Benchmark for ErAsTe (Pnma)

Volume. Calculations give 23.95 Å³/atom with vdW-DF-cx, 24.73 Å³/atom with r2SCAN, 24.33 Å³/atom with r2SCAN+rVV10 and 24.43 Å³/atom with rev-vdW-DF2. In the lab it is 24.27 Å³/atom (153 K, diffraction).